Sn4SSeTe6 [Pm] by HSEsol -> calculated band gap 0.00 eV
monoclinic manganous chloride (MnCl2) [#12], -1.2% isotropic strain within the (001) plane by DFT-LDA -> calculated band gap 1.62 eV
cubic intermetallic TiWRh4 [#216], fixed TiWCo4 cell by SCAN -> calculated band gap 0.00 eV
tetragonal strontium iron oxide Sr2Fe2O5 [#123], FM ordering by DFT (PBE) -> calculated band gap 0.00 eV; vs experimental value: Sr2Fe2O5 (Ima2): band gap 2.0 eV (film, optical transmission edge)